Calculated properties

thallium lutetium sulfide (TlLuS₂) [R-3m, #166] was studied in GGA-PBEsol, where its volume equals 24.0 Å³ per atom. Within optB88-vdW, beta-SnTe is found to have a volume of 33.8 Å³ per atom. When SnTe (Fm-3m) is measured, the volume is 31.45 Å³/atom (diffraction). SiC [P-6m2] (-1.5% biaxial strain in the (0001) plane) was studied in rev-vdW-DF2, where its volume equals 13.4 Å³ per atom. In experiments on unstrained SiC (R3m), the volume is 10.33 Å³/atom (diffraction). cadmium zinc selenide (CdZn₂Se₃) [I-4m2, #119] was studied in GGA-PBEsol, where its volume equals 24.3 Å³ per atom. the Ni-Al compound NiAl [P-6m2, #187] was studied in EAM (force field) (remark: doubtful: it relaxed to a cell whose proportions differ from the given one's by over 8%), where its volume equals 13.7 Å³ per atom. Measurements on NiAl (Pm-3m) find a volume of 11.96 Å³/atom (diffraction). Within GGA-PBEsol, antifluorite Rb₂Te is found to have a volume of 50.0 Å³ per atom. Ca3Bi2 [P-3m1] was studied in GGA-PBEsol, where its volume equals 33.8 Å³ per atom. Within r²SCAN, Cd1 Pb2 S2 Se1 [I4/mmm, #139] is found to have a volume of 25.6 Å³ per atom. Within rSCAN, zinc-blende BeS [F-43m, #216] is found to have a volume of 14.4 Å³ per atom. Within GGA-PBEsol, ε-FeSi (under 1.5 GPa) is found to have a volume of 10.6 Å³ per atom. Within GGA-PBEsol, w-BN [P63mc] (at 9 GPa) is found to have a volume of 5.8 Å³ per atom. As measured, BN (F-43m) at ambient pressure has a volume of 5.91 Å³/atom (diffraction). Within LDA, chalcopyrite CuGaSe₂ [I-42d, #122] is found to have a volume of 21.0 Å³ per atom. When CuGaSe2 (I-42d) is measured, the volume is 21.76 Å³/atom (293 K, diffraction). Cu3Au-type VIr₃ was studied in GGA-PBEsol, where its volume equals 13.7 Å³ per atom. In the lab, it shows a volume of 13.83 Å³/atom (diffraction). Within RPBE+D3, strontium tin phosphide (SrSnP) [P4/nmm, #129] is found to have a volume of 29.4 Å³ per atom. chalcopyrite AgInS2 [I-42d] was studied in GGA-PBE, where its volume equals 25.2 Å³ per atom. Measurements on it find a volume of 24.16 Å³/atom (diffraction). WP [P-6m2] was studied in LDA, where its volume equals 14.1 Å³ per atom. Measurements on WP (Pnma) find a volume of 14.39 Å³/atom (diffraction).